First-principles data

Formula & Symmetry & System & Method & Remark & Result & measured \\
\hline
matlockite-type SrFCl & No. 129 & - & DFT (PBE) & - & mean atomic volume 20.4 Å^3/atom & volume = 19.74 Å³/atom (diffraction) \\
monoclinic NiCo$_{2}$PtSi$_{4}$ & No. 6 & - & DFT (r2SCAN) & - & average DOS within approximately ±0.2 eV of the Fermi level 0.215 states/eV per atom & - \\
TeMoO6 & P4mm & - & rSCAN & doubtful: it includes the strain energy of another functional's geometry & heat of formation -1.50 eV/atom & - \\
rhombohedral Zn$_{2}$AuCuGe$_{2}$ & No. 160 & -3% strain along [0001], no Poisson relaxation & optB88-vdW & - & average DOS within approximately ±0.2 eV of the Fermi level 0.294 states/eV per atom & - \\